SCAN run on orthorhombic V2C (divanadium carbide) (Pbcn) finished: energy of formation = -0.56 eV per atom [lab value: V2C (phase not stated): formation enthalpy -147.5 kJ/mol (298 K)]
HSE06+D3 run on triclinic V4O7 (tetravanadium heptoxide) (P-1) finished: calculated least direct gap = 2.14 eV [lab value: band gap 0.15 eV]
optB88-vdW run on A15 Ti3Ir (Pm-3n) finished: net moment = 0.00 μB per atom
r2SCAN+D4 run on calciotantite (CaTa4O11) finished: lattice constant a = 6.212 Å, lattice constant c = 12.270 Å [lab value: a = 6.23, c = 12.22 Å (calciotantite)]
PBE+D3 run on monoclinic LiN3 (lithium azide) (C2/m) finished: energy of formation = -0.18 eV per atom [lab value: formation enthalpy 10.8 kJ/mol (298 K)]
BLYP run on KAsSe2 (Cc) finished: volume = 37.9 Å³ per atom [lab value: KAsSe2 (P1): volume 30.79 Å³/atom (diffraction)]
optB86b-vdW run on Sr-åkermanite (strontium magnesium disilicate) finished: energy of formation = -3.15 eV per atom [lab value: formation enthalpy -921.74 kcal/mol (298 K)]
revPBE run on KBO2 (R-3c) finished: volume = 16.1 Å³ per atom [lab value: volume 14.37 Å³/atom (diffraction)]
r2SCAN+rVV10 run on trigonal Cs2HfF6 (cesium hexafluorohafnate) (P-3m1) finished: energy of formation = -3.76 eV per atom
r2SCAN+D3 run on monoclinic MgGa2S4 (magnesium thiogallate) (C2/c) finished: lattice constant a = 12.714 Å, lattice constant b = 22.509 Å, lattice constant c = 6.379 Å, cell angle β = 108.68 degrees
HSE run on trigonal Ba3NiTa2O9 (barium nickel tantalate) (P-3m1), r2SCAN-D4 optimized structure (remark: on the structure from r²SCAN+D4) finished: electronic permittivity = 4.35
PBE+U run on spinel CdCr2Se4 (Fd-3m) finished: volume = 23.4 Å³ per atom [lab value: volume 22.12 Å³/atom (diffraction)]
BEEF-vdW run on triclinic LiSrAl3N4 (strontium lithium nitridoaluminate) (P-1) finished: lattice constant a = 5.886 Å, lattice constant b = 7.532 Å, lattice constant c = 9.995 Å, cell angle α = 83.69 degrees, cell angle β = 76.85 degrees, cell angle γ = 79.61 degrees
revPBE+D3 run on B1 cesium fluoride finished: volume = 29.1 Å³ per atom [lab value: volume 27.11 Å³/atom (diffraction)]
r2SCAN+rVV10 run on Pb3Bi2S6 (Cmcm) finished: isotropic shear modulus = 21.9 GPa, isotropic Young's modulus = 58.1 GPa, isotropic Poisson's ratio = 0.324, elastic constant C11 = 98.1 GPa, elastic constant C12 = 41.8 GPa, elastic constant C13 = 31.9 GPa
revPBE run on rock-salt europium(II) sulfide (Fm-3m) finished: calculated band gap = 0.00 eV [lab value: band gap 1.7 eV (NaCl type)]